DFT results

Crystal, Space group, System, Method, Remark, Result, measured
PtCo2, -, "slab model of the (001) surface, ~11 Å thick, outermost Co replaced by Ni", WC, -, density of states within about 0.2 eV of the Fermi level 1.185 states/eV per atom; spin polarisation near the Fermi level -67.31 %; largest spin moment on one atom 1.818 μB, -
FePt4Zn, P4/mmm, -, PBEsol, -, density of states within about 0.2 eV of the Fermi level 0.580 states/eV per atom; spin polarisation near the Fermi level -14.57 %; shear modulus (Hill average) 88.58 GPa; Young's modulus (Hill average) 236.6 GPa; elastic constant C11 429.0 GPa; elastic constant C12 120.2 GPa, -
Ag5Cu4, P-3m1, -, r2SCAN, -, density of states within about 0.2 eV of the Fermi level 0.267 states/eV per atom, -
hexagonal Zn3Ir2Ti3, P-62m, -, PBEsol, -, density of states within about 0.2 eV of the Fermi level 0.585 states/eV per atom; shear modulus (Hill average) 61.55 GPa; Young's modulus (Hill average) 162.9 GPa; elastic constant C11 222.7 GPa; elastic constant C12 126.6 GPa; elastic constant C13 106.6 GPa, -
hexagonal V3Ag2S6Te(10-10) surface, P-62m, d_slab = 9.4 Å, r2SCAN, -, density of states within about 0.2 eV of the Fermi level 0.400 states/eV per atom, -
hexagonal Ag5Au(10-10) surface, P-62m, d_slab = 8.6 Å, HSE06, -, density of states within about 0.2 eV of the Fermi level 0.301 states/eV per atom, -
tetragonal CuFe2Zr3(110) surface, P4/mmm, d_slab = 6.6 Å, LDA, -, density of states within about 0.2 eV of the Fermi level 0.891 states/eV per atom, -
Fe3CoNi, P4mm, "(110) surface, 3.5 Å film", PBEsol, -, density of states within about 0.2 eV of the Fermi level 1.145 states/eV per atom; largest spin moment on one atom 2.896 μB, -
monoclinic Al3Ag3Co2(010) surface, Cm, d_slab = 7.2 Å, PBEsol, -, density of states within about 0.2 eV of the Fermi level 0.652 states/eV per atom; spin polarisation near the Fermi level -26.05 %; largest spin moment on one atom 1.582 μB, -
orthorhombic MoTa3, Pmma, -, vdW-DF-cx, -, density of states within about 0.2 eV of the Fermi level 0.919 states/eV per atom, -
orthorhombic Cu5Sc6Mg(010) surface, Cmmm, d_slab = 20.8 Å, r2SCAN, -, density of states within about 0.2 eV of the Fermi level 0.710 states/eV per atom, -
RhTiSi, -, "slab model of the (100) surface, ~12 Å thick, outermost Ti replaced by Ta", PBEsol, -, density of states within about 0.2 eV of the Fermi level 0.665 states/eV per atom, -
orthorhombic SnGaZnSb3(100) surface, Imm2, d_slab = 8.8 Å, LDA, -, density of states within about 0.2 eV of the Fermi level 0.250 states/eV per atom, -
tetragonal RhWNb6(100) surface, I4/mmm, d_slab = 4.6 Å, PBEsol, -, density of states within about 0.2 eV of the Fermi level 1.364 states/eV per atom, -
AlGa2Ta, -, "slab model of the (100) surface, ~11 Å thick ({110} of the parent tetragonal lattice), outermost Al replaced by In", HISS, -, density of states within about 0.2 eV of the Fermi level 0.292 states/eV per atom, -
rhombohedral BiIn5, R32, -, r²SCAN+SOC, -, density of states within about 0.2 eV of the Fermi level 0.448 states/eV per atom, -
Pd2Te, I4/mmm, "(001) surface, 8.2 Å film", HSE06, -, density of states within about 0.2 eV of the Fermi level 0.431 states/eV per atom, -
rhombohedral NiPtFe2(10-10) surface, R-3m, d_slab = 6.0 Å, PBEsol, -, density of states within about 0.2 eV of the Fermi level 1.051 states/eV per atom; spin polarisation near the Fermi level -59.63 %; largest spin moment on one atom 2.999 μB, -
tetragonal ordered CoGa0.8Al0.2(110) surface, P4/mmm, d_slab = 6.0 Å, HSEsol, -, density of states within about 0.2 eV of the Fermi level 0.411 states/eV per atom, -
trigonal Zn4Au3Rh2(11-20) surface, P-3m1, d_slab = 8.6 Å, r2SCAN, -, density of states within about 0.2 eV of the Fermi level 0.333 states/eV per atom, -
Zr2ZnIn, -, "(100) film, about 11 Å thick ({110} on the underlying tetragonal axes)", HSE03, -, density of states within about 0.2 eV of the Fermi level 0.837 states/eV per atom, -
ScZnSn, Pnma, "(100) surface, 13.3 Å film", HSE06, -, density of states within about 0.2 eV of the Fermi level 0.409 states/eV per atom, -
monoclinic Ti3Zr2Si4(010) surface, P2_1/c, d_slab = 10.2 Å, r²SCAN+SOC, -, density of states within about 0.2 eV of the Fermi level 0.711 states/eV per atom, -
CaYPt2, Fm-3m, "(110) surface, 12.1 Å film", HSE06, doubtful, density of states within about 0.2 eV of the Fermi level 0.506 states/eV per atom, -
Ni6Ge2Si, P-62m, -, LDA, -, density of states within about 0.2 eV of the Fermi level 0.321 states/eV per atom, -
Y5Ir2, C2/c, "(001) surface, 10.6 Å film", HSE06, -, density of states within about 0.2 eV of the Fermi level 0.745 states/eV per atom, -
tetragonal Sn2Ti2Sc2O(100) surface, I4/mmm, d_slab = 6.2 Å, HSE06, -, density of states within about 0.2 eV of the Fermi level 0.756 states/eV per atom, -
tetragonal RuYSi(100) surface, P4/nmm, d_slab = 14.6 Å, HISS, -, density of states within about 0.2 eV of the Fermi level 0.505 states/eV per atom, -
ZrTiN, C2/m, -, WC, -, density of states within about 0.2 eV of the Fermi level 0.893 states/eV per atom, -
hexagonal Pt3U, P6_3/mmc, -, r2SCAN, -, density of states within about 0.2 eV of the Fermi level 1.044 states/eV per atom; spin polarisation near the Fermi level 79.17 %; largest spin moment on one atom 1.854 μB, "ordered moment = 0.018 μB (for U, at the superconducting transition, by neutron diffraction, on a single crystal)"
tetragonal PdRhLaP2(100) surface, P4/nmm, d_slab = 8.4 Å, TM, -, density of states within about 0.2 eV of the Fermi level 0.604 states/eV per atom, -
NiIr3, -, "slab model of the (100) surface, thickness t ≈ 8 Å", HSE06, -, density of states within about 0.2 eV of the Fermi level 1.121 states/eV per atom, -